Calculated properties

Compound & Space group & System & Theory & Calculated min. direct gap [eV] & experiment \\
\hline
alpha-dilithium oxide & - & - & HSE06@PBE & 6.888 & - \\
ordered AlP0.5Sb0.5 & P3m1 & - & PBE & 0.276 & - \\
SnSi5 & Imm2 & (010) surface, 17.8 Å film, hydrogen-capped & HSE06@PBE & 1.095 & - \\
Sr2HfZrO6 & P21/c & (001) surface, 8.8 Å film & PBE & 3.557 & - \\
(001)-oriented cubic scandium(III) nitride surface & - & 20.3 Å thick & HSE03 & 0.715 & bulk ScN (rock-salt, Fm-3m): smallest direct gap 2.1 eV \\
(10-11)-oriented BaMg2Sb2 surface & P-3m1 & 14.9 Å thick & PBE & 0.902 & - \\
SnSe & - & (001) film, about 12 Å thick, with S for the outermost Se & PBE0@PBE & 1.806 & - \\
arsenic & Cmce & nanosheet, thickness 1 layer & rev-vdW-DF2 & 0.498 & bulk As (black arsenic, Cmce): band gap 0.3 eV (direct, bulk) \\
ordered InSe0.75S0.25 & Cm & - & HSE06@PBE & 0.999 & - \\
Al2CTe & - & slab cut parallel to the (11-20) plane, ≈7-Å-thick layer, indices in the ordered crystal's lattice basis & LDA & 0.815 & - \\
t-zirconium oxide & - & - & LDA & 4.072 & ZrO2 (tetragonal, P42/nmc): smallest direct gap 5.87 eV (film, nanostructure, 5 nm layers in Al2O3 nanolaminate, Al2O3 absorption subtracted, optical transmission and reflection) \\
MgPbO2 & P4mm & nanosheet, 2-layer & LDA & 2.250 & - \\
(11-20)-oriented ordered Hg0.8Zn0.2Se surface & R3m & 6.4 Å thick & PBE & 0.877 & - \\
Al3As2Sb & P3m1 & - & HSE06@PBE & 1.386 & - \\
(11-20)-oriented Zn2PI surface & P3m1 & 4.0 Å thick & PBE0@PBE & 4.746 & - \\
PbSe & Cmcm & sheet, 1 layer & LDA & 1.224 & bulk PbSe (rocksalt, Fm-3m): smallest direct gap 0.29 eV (300 K) \\
(100)-oriented ordered Zr0.5Ti0.5O2 surface & I-4m2 & 5.8 Å thick & PBEsol & 2.827 & bulk Zr0.5Ti0.5O2 (alloy, Pbcn): band gap 3.65 eV (diffuse reflectance at room temperature) \\
(0001)-oriented alpha-quartz germanium oxide surface & - & 7.6 Å thick & r2SCAN & 3.451 & bulk GeO2 (hexagonal, quartz type, P3121): band gap 6.6 eV \\
(11-20)-oriented ordered KCl0.5Br0.5 surface & R-3m & 8.8 Å thick & HSE06 & 5.298 & - \\
dibismuth tritelluride & R-3m & nanosheet, 3-layer & HSE06@PBE & 0.720 & bulk Bi2Te3 (R-3m): smallest direct gap 0.18 eV \\
cadmium indium selenide & I-42m & - & PBE & 0.763 & CdIn2Se4 (pseudocubic, P-42m): smallest direct gap 1.72 eV (300 K, optical) \\
vacancy-ordered double perovskite cesium hexaiodostannate(IV) & - & (111) face, 7.0 Å thick & PBE0@PBE & 2.200 & - \\
lead dibromide & P3m1 & nanosheet, 4-layer & HSE06@PBE & 3.382 & bulk PbBr2 (Pnma): band gap 4.1 eV (8 K, two-photon excitation spectroscopy) \\
(110)-oriented indium monoantimonide-I surface & - & 7.0 Å thick & LDA & 0.791 & bulk InSb (ZnS type, F-43m): band gap 0.17 eV (298 K) \\
(110)-oriented 3C-carborundum surface & - & slab thickness 7.7 Å, H-passivated & PBEsol & 2.067 & bulk SiC (cubic, F-43m): smallest direct gap 6.0 eV (300 K) \\
(100)-oriented AlNO4 surface & I-4 & 9.2 Å thick & PBE0@PBE & 5.664 & - \\
Ge5Si & Imm2 & (010) surface, 6.0 Å film, hydrogen-capped & HSE06@PBE & 2.113 & - \\
(110)-oriented zinc-blende gallium monoarsenide surface & - & 4.1 Å thick & LDA & 1.629 & bulk GaAs (F-43m): band gap 1.5 eV (300 K) \\
(100)-oriented In2AlAs3 surface & I-4m2 & 8.5 Å thick & HSE06@PBE & 1.565 & - \\
(010)-oriented Ga3AlN3P surface & Cm & 5.0 Å thick & PBEsol & 1.346 & - \\
(100)-oriented KMgSb surface & P4/nmm & 4.8 Å thick & PBE & 1.085 & - \\
(11-20)-oriented InAl2N3 surface & P3m1 & 9.8 Å thick & LDA & 1.190 & - \\